Calculated properties

[HSE06] KIrF6 [R-3m], (11-20) surface, 7.6 Å film: CBM depth below vacuum = 6.64 eV
[HSE06] Al8AsSb7 [P3m1], selenium-on-antimony substitution (site 2 of 7), sublattice concentration 1/21 (remark: doubtful: it includes the strain energy of another functional's geometry): substitution energy = 0.14 eV
[r²SCAN] V16ON [Cmmm]: bulk modulus = 213 GPa
[HSE12] NbS3-I [P-1], silver-on-niobium substitution (site 2 of 2), sublattice concentration 1/8: calculated width of the largest electronic gap close to EF = 0.891 eV, calculated ε(lowest unoccupied) − ε(highest occupied) = 0.891 eV; vs observed: undoped NbS3 (P-1): band gap = 1.0 eV (photoconduction edge)
[r2SCAN+D3(BJ)+SOC] MgTaRuIr [F-43m], Al substituting for Mg, 1 in 8 (remark: doubtful): substitution energy = -0.71 eV
[HSE06] Tl2SeBr6 [I4/m], (101) surface, 17.7 Å slab: avg. NN distance rNN = 2.752 Å, separation of the film's two opposite outermost atomic planes = 15.40 Å, minimum nearest-neighbour distance = 2.500 Å
[r²SCAN] NbAu2Ag [R3m], (11-20) surface, 8.7 Å slab: avg. NN distance rNN = 2.767 Å, separation of the film's two opposite outermost atomic planes = 7.207 Å, minimum nearest-neighbour distance = 2.604 Å
[PBEsol] Pt2PdNi4 [R3m], Al substituting for Ni (next to 9 Ni and 3 Pd), 25% Al: density of electronic states g(E) within roughly 0.4 eV on either side of the Fermi level = 1.248 states/eV per atom, spin polarisation near the Fermi level = -33.19 %, total spin magnetic moment of the cell = 1.824 μB, largest on-site spin moment = 0.676 μB
[PBEsol] ScS [P6_3/mmc], (10-10) surface, 9.2 Å slab: density of electronic states g(E) within roughly 0.2 eV on either side of the Fermi level = 0.617 states/eV per atom
[r²SCAN] TaPd14Cu [P4/mmm], nickel-on-palladium substitution (site 3 of 5), sublattice concentration 1/28: a-axis length = 5.539 Å, c-axis lattice parameter = 7.694 Å, mean dopant-site bond length (CN = 12) = 2.751 Å, relative variation of the volume per atom = -0.595 %
[rev-vdW-DF2] Ge4Te3Se [Pm-3m]: bulk modulus = 52 GPa
[vdW-DF-cx] ScSe [P63/mmc], (11-20) surface, 3.7 Å film: vacuum work function = 3.85 eV
[HSE06] Rh12CoNi3 [P4/mmm]: density of electronic states g(E) within roughly 0.4 eV on either side of the Fermi level = 0.689 states/eV per atom, spin polarisation near the Fermi level = -27.56 %, largest on-site spin moment = 2.434 μB
[HISS] Ba2CuZn [P6_3/mmc]: calculated Eg = 0.00 eV
[LDA] Ga8N7P [Cm], neutral gallium vacancy defect (site 5 of 6), supercell size: 32 atoms (remark: doubtful: the moment doesn't fit the electron count, so bands are partly filled on this k-mesh): total spin magnetic moment of the cell = 1.443 μB, largest on-site spin moment = 0.187 μB
[r2SCAN+rVV10] CoFCl [P2_1/m], atomically thin sheet, number of layers: 1: cleavage energy Ecl = 0.20 J/m2
[SG4] layered perovskite Sr2RuO4 [I4/mmm]: density of electronic states g(E) within roughly 0.4 eV on either side of the Fermi level = 0.472 states/eV per atom
[r2SCAN+D3(BJ)] Li2HOCl [P4mm], sheet, 3 layers: thickness t measured between outermost atomic centres = 12.05 Å, average spacing between adjacent layers = 4.527 Å
[PBEsol] W4Ni9 [R-3m], (10-11) surface, 7.9 Å slab: vacuum work function = 4.84 eV
[HSE06] Au2SnBi [Pmmn], (001) surface, 7.8 Å slab: calculated Eg = 0.00 eV
[r²SCAN] Ni6PtGe4 [P3m1], antimony-on-germanium substitution (site 1 of 4), sublattice concentration 1/12: density of electronic states g(E) within roughly 0.4 eV on either side of the Fermi level = 0.465 states/eV per atom
[r²SCAN] Ag6ZnO8 [Fm-3m]: volume per atom = 15.5 Å^3/atom
[r²SCAN] D019 TiCo3 [P6_3/mmc], (0001) surface, 8.2 Å slab (remark: doubtful): density of electronic states g(E) within roughly 0.2 eV on either side of the Fermi level = 0.891 states/eV per atom, spin polarisation near the Fermi level = -70.20 %, largest on-site spin moment = 1.658 μB
[r2SCAN+rVV10] Ca2RuSi2 [C2/m], (010) surface, 8.5 Å slab: vacuum work function = 3.44 eV